Computed values

[GAM] C54 TiGe2 in Fddd: V/N = 15.2 A^3/atom; vs experimental value: volume = 15.97 Å³/atom (diffraction)
[r2SCAN meta-GGA] ordered Si0.5Sn0.5 in Imm2, uniaxial [001] strain of -1.5%: V/N = 28.4 A^3/atom
[HSE06 hybrid DFT] PbZn3Se4 in P-43m: V/N = 27.0 A^3/atom
[r2SCAN+rVV10] ordered Sn0.5Ge0.5O in P4/nmm: V/N = 15.4 A^3/atom
[r2SCAN+SOC] Au3Al in R-3m: V/N = 17.1 A^3/atom
[r2SCAN+D3(BJ)] Sr3Cu2AgAs3 in R32: V/N = 22.9 A^3/atom
[r2SCAN meta-GGA] Ag3TaSSe3 in R3m, -1.5% biaxial strain in the (0001) plane: V/N = 29.2 A^3/atom
[HSE06 hybrid DFT] Mg8Cu2AlZn in P422, uniaxial [001] strain of -0.5%: V/N = 19.3 A^3/atom
[MACE-MPA-0+D3(BJ) (machine-learned potential)] chalcopyrite AgAlS2 in I-42d, at 1 GPa: V/N = 20.6 A^3/atom; vs experimental value: AgAlS2 (I-42d) at ambient pressure: volume = 20.80 Å³/atom (diffraction)
[rVV10] NbMo3S2Se6 in P3m1: V/N = 21.0 A^3/atom
[HISS] MoAl in Cmcm: V/N = 14.8 A^3/atom
[r2SCAN+D3(BJ)-ATM+SOC] GeTiO4 in Cc, -1% biaxial strain in the (100) plane: V/N = 18.6 A^3/atom
[LAK] BaMg2N2 in P-3m1, at 12 GPa: V/N = 14.3 A^3/atom
[rev-vdW-DF2] PtTeCl2 in P-1 (remark: doubtful): V/N = 23.6 A^3/atom
[r2SCAN meta-GGA] NbGa in Cmcm: V/N = 16.5 A^3/atom
[PET-MAD-S 1.6 (machine-learned potential)] anatase TiO2, (100) plane strained biaxially by -1%: V/N = 11.2 A^3/atom; vs experimental value: unstrained TiO2 (I41/amd): volume = 11.37 Å³/atom (298 K, diffraction)
[r2SCAN meta-GGA] ordered Hf0.5Zr0.5O2 in P2/c: V/N = 14.2 A^3/atom
[rev-vdW-DF2] SrC2 in P42/mnm: V/N = 20.3 A^3/atom; vs experimental value: SrC2 (I4/mmm): volume = 19.09 Å³/atom (diffraction)
[GAM] ordered In1.5Al0.5SbTe3 in C2/m (remark: doubtful: it relaxed to a cell whose proportions differ from the given one's by over 8%): V/N = 35.5 A^3/atom
[HSE06 hybrid DFT] ordered BeCd0.5Zn0.5SeS in C2: V/N = 19.6 A^3/atom
[r2SCAN meta-GGA] YSc2InN4 in P4/mmm: V/N = 12.7 A^3/atom
[DFT (PBEsol)] CuGa3As2Se2 in P-4m2, at 1.5 GPa: V/N = 21.7 A^3/atom
[DFT-LDA] ZnSO4 in I-4: V/N = 14.1 A^3/atom; vs experimental value: ZnSO4 (Pnma): volume = 11.55 Å³/atom (diffraction)
[r2SCAN meta-GGA] TaNi in P4/nmm, (001) plane strained biaxially by +1.5%: V/N = 14.5 A^3/atom